Q: What does r2SCAN give for C4 Ta1 Ti2 W1 (space group No. 25)?
A: The volume is 10.9 Å³/atom.

Task: estimate the OFR2 result for C3 N1 Ti3 V1 (space group No. 38).
Answer: density of states within about 0.2 eV of the Fermi level 0.376 states/eV per atom

Task: estimate the r2SCAN result for Al1 B1 Ga1 P3 (space group No. 44) (at the lattice parameters of GaAlBAs3) (remark: without LO-TO splitting).
Answer: highest zone-center phonon 587 cm-1

Task: estimate the r2SCAN result for Al1 Ga2 N3 (space group No. 119) (at p = 5 GPa).
Answer: lattice constant a 3.132 Å, lattice constant c 13.24 Å, density 5.329 g/cm³, mean distance to the nearest neighbour 1.906 Å, shortest distance from Al to its first shell of neighbours 1.879 Å and longest distance from Al to its first shell of neighbours 1.879 Å

Task: estimate the MACE-MPA-0+D3(BJ) (machine-learned potential) result for Br6 Cs2 Hg1 Sn1 (space group No. 148).
Answer: lowest optical phonon at the zone centre (negative if imaginary) 10.61 cm⁻¹

Q: What does PET-MAD-S 1.6+D3(BJ) (machine-learned potential) give for Cs1 Pb1 Sb1 (space group No. 186)?
A: The shear modulus (Hill average) is 12.53 GPa, the Young's modulus (Hill average) is 31.10 GPa, the elastic constant C11 is 34.49 GPa, the elastic constant C12 is 13.19 GPa, the elastic constant C13 is 12.81 GPa and the elastic constant C33 is 33.39 GPa.

Q: What does PET-OMat-S (machine-learned potential) give for N1 Ti6 (space group No. 162) ((0001)-plane biaxial strain: +0.5%)?
A: The volume is 15.6 Å³/atom.

Task: estimate the MACE-MPA-0 (machine-learned potential) result for Co1 Cr1 Fe1 Si1 (space group No. 216) (remark: without LO-TO splitting).
Answer: highest zone-center phonon 307 cm-1

Task: estimate the r2SCAN result for As1 Ba1 Pt2 (space group No. 122) (uniaxial strain ∥ [110]: -3%).
Answer: energy relative to the unstrained cell 2.779 meV/atom and uniaxial stress, positive in tension -1.077 GPa

Q: What does LDA give for Ba2LaTaO6 (space group C2/m) (remark: doubtful: it includes the strain energy of another functional's geometry)?
A: The formation energy is -3.42 eV/atom.

Q: What does r2SCAN give for Al1 Nb1 Ni1 Ru1 (space group No. 216) (remark: without LO-TO splitting)?
A: The highest zone-center phonon is 300 cm-1.

Task: estimate the Stillinger-Weber (force field) result for CdHg2Zn2Se5 (space group R3m).
Answer: lowest optical phonon at the zone centre (negative if imaginary) 30.65 cm⁻¹

Task: estimate the SevenNet-0 (machine-learned potential) result for Bi1 Ca2 Cs2 Sb1 (space group No. 99) (remark: doubtful: it relaxed to a cell whose proportions differ from the given one's by over 8%).
Answer: formation energy -0.75 eV/atom

Q: What does PET-OMAD-S (machine-learned potential) give for ZrPdSi (space group F-43m)?
A: The bulk modulus is 139 GPa.

Task: estimate the PBEsol result for Ga1 P1 Sc2 (space group No. 63) ((001)-plane biaxial strain: +0.5%) (remark: without LO-TO splitting).
Answer: highest zone-center phonon 370 cm-1

Task: estimate the rSCAN result for ordered AlP0.5As0.25Sb0.25 (space group No. 25) (remark: doubtful: it includes the strain energy of another functional's geometry).
Answer: formation energy -0.57 eV/atom

Q: What does r2SCAN give for Ni2 Sn1 Zr2 (space group No. 65) ((010)-plane biaxial strain: +1.5%)?
A: The longest distance from Ni to its first shell of neighbours is 2.742 Å and the strain normal to the (010) plane is -0.976 %.

Task: estimate the LDA (VWN) result for Lu2AlGaN4 (space group C2/m).
Answer: hole mass (harmonic mean over directions) 0.419 m_e

Task: estimate the SOGGA result for CdMg3ZnS2Te3 (space group Cm).
Answer: hole mass (harmonic mean over directions) 0.591 m_e and energy of mixing from CdZn4S2Te3 and CdMg4S2Te3 in the Cm structure 35.17 meV/atom

Task: estimate the r2SCAN result for WPd3 (space group Fmmm).
Answer: density of states within about 0.4 eV of the Fermi level 0.610 states/eV per atom and highest zone-centre vibration of the computed cell 248.8 cm⁻¹

Q: What does PET-OMat-S (machine-learned potential) give for Ba1 Ir2 Ni1 (space group No. 160)?
A: The bulk modulus is 88 GPa.

Q: What does r²SCAN-L give for ThSiSe (space group I4/mmm)?
A: The density of states within about 0.2 eV of the Fermi level is 0.130 states/eV per atom.

Q: What does PBEsol0 give for Ga1 In1 N4 Sc1 Y1 (space group No. 6)?
A: The calculated band gap is 2.61 eV.

Measurements on GeS2 (I-42d) find a volume of 22.88 Å³/atom (diffraction).
Task: estimate the PBEsol result for GeS2 (germanium disulphide) (space group No. 122).
Answer: volume 23.5 Å³/atom